CaAlTaO5 (C2/c) by HSE06 => volume per atom 12.7 A^3/atom; vs experiment: CaAlTaO5 (P21/c): volume = 12.47 Å³/atom (170 K, diffraction)
La2Ni2I (P-6m2) by r2SCAN+rVV10 => volume per atom 25.6 A^3/atom